Computed values

We ran rVV10, Reuss's bound, as under hydrostatic pressure on reedmergnerite (NaSi3BO8) and found that its bulk elastic modulus is 72 GPa. Experimentally, it has a bulk modulus of 68.7 GPa (triclinic feldspar, B ordered in T1o, high-pressure powder X-ray diffraction). When PbFeO(BO3) [Pnma] is calculated with r2SCAN+U, Reuss's bound, as under hydrostatic pressure, the bulk elastic modulus is 60 GPa. When HgIn2Te4 [I-42m] is calculated with DFT-PBE, the bulk elastic modulus is 22 GPa. In the lab, it shows a bulk modulus of 29.9 GPa (defect stannite, single crystal, ultrasonic pulse superposition). When AlB2-type vanadium diboride is calculated with vdW-DF2, the bulk elastic modulus is 257 GPa. In experiments on it, the bulk modulus is 262 GPa (high-pressure X-ray diffraction). We ran rev-vdW-DF2 on β-dimolybdenum nitride and found that its bulk elastic modulus is 310 GPa. Experimentally, Mo2N (phase not stated) has a bulk modulus of 301 GPa. When spinel nickel chromite [Fd-3m] is calculated with PBE0, the bulk elastic modulus is 199 GPa. Experiment gives NiCr2O4 (I41/amd) a bulk modulus of 183 GPa (powder, 300 K, synchrotron XRD in helium-loaded diamond-anvil cell). We ran hybrid DFT (HSE06) on permingeatite (Cu3SbSe4) and found that its bulk elastic modulus is 59 GPa. When CuCrO2 [R-3m] is calculated with B3LYP, the bulk elastic modulus is 162 GPa. In the lab, it shows a bulk modulus of 156.7 GPa (powder, high-pressure X-ray diffraction).